Computed values

Calculations on tetragonal Hf2Pd [I4/mmm] with CHGNet 0.3.0 (machine-learned potential) yield a volume of 20 Å³ per atom. When it is measured, the volume is 19.48 Å³/atom (diffraction).

With r2SCAN+D3(BJ), we obtain for rhombohedral ordered InAl0.5Ga0.5O3 [R3] a volume of 11 Å³ per atom.

With Stillinger-Weber (force field), we obtain for cubic ordered Zn0.25Hg0.75Te [P-43m] a volume of 32 Å³ per atom.

With optB88-vdW, we obtain for HfScW2V2 [Imm2] a volume of 17 Å³ per atom.

Calculations on Zr2SiGe [P21/m] with PET-OMAD-S (machine-learned potential) yield a volume of 18 Å³ per atom.

Calculations on orthorhombic ordered Sn0.5Ge0.5O2 [Cmmm] with DFT-r2SCAN yield a volume of 11 Å³ per atom.

Calculations on Li3AlGa2O6 [C2/m] with MACE-MPA-0 (machine-learned potential) yield a volume of 9 Å³ per atom.

Calculations on monoclinic HfSn2SSe5 [Cm] with PBE+D3(BJ) yield a volume of 25 Å³ per atom.

With DFT-PBEsol, we obtain for Ba4Te3Se [Pm-3m] a volume of 40 Å³ per atom.

With DFT-PBEsol, we obtain for cubic ordered Zn0.75Hg0.25Te [P-43m] a volume of 29 Å³ per atom.

Calculations on monoclinic LaYTa2O8 [Cm] with DFT-PBEsol yield a volume of 16 Å³ per atom.

Calculations on monoclinic ordered Ge1.5SnSi0.5N4 [C2] with MACE-MPA-0 (machine-learned potential) yield a volume of 13 Å³ per atom.

With GFN1-xTB (tight binding), we obtain for Co6NiRuSi16 [Fm-3m] a volume of 14 Å³ per atom.

Calculations on orthorhombic ordered Mg0.5Hg0.5Se0.25Te0.75 [Pmm2] with MACE-MPA-0 (machine-learned potential) yield a volume of 34 Å³ per atom.

Calculations on tetragonal Ni6AlSi [P4/mmm] with SevenNet-0 (machine-learned potential) yield a volume of 11 Å³ per atom.

Calculations on anti-CdCl2-type Cs2O with SevenNet-l3i5 (machine-learned potential) yield a volume of 36 Å³ per atom. When it is measured, the volume is 33.10 Å³/atom (diffraction).

Calculations on orthorhombic ordered Mg1.5Zn0.5SO [Cmmm] with SevenNet-0 (machine-learned potential) yield a volume of 14 Å³ per atom.

With SevenNet-l3i5 (machine-learned potential), we obtain for In2AsN [P-4m2] a volume of 22 Å³ per atom.

With PET-MAD-S 1.6 (machine-learned potential), we obtain for rhombohedral IrPt [R-3m] a volume of 15 Å³ per atom.

Calculations on orthorhombic ordered Sn0.25Ge0.75O2 [C222] with revTPSS yield a volume of 12 Å³ per atom.

Calculations on ZrHfN2 [P-6m2] with DFT-PBEsol yield a volume of 12 Å³ per atom.

Calculations on trigonal Pt3Se4Te2 [P3m1] with PBE+D3(BJ) yield a volume of 21 Å³ per atom.

With DFT-PBEsol, we obtain for hexagonal GeO2 a volume of 14 Å³ per atom. As measured, GeO2 (P3221) has a volume of 13.54 Å³/atom (298 K, diffraction).

Calculations on orthorhombic CaF2 [Pnma] with PET-MAD-S 1.6 (machine-learned potential) yield a volume of 12 Å³ per atom. Experiment gives CaF2 (Fm-3m) a volume of 13.59 Å³/atom (298 K, diffraction).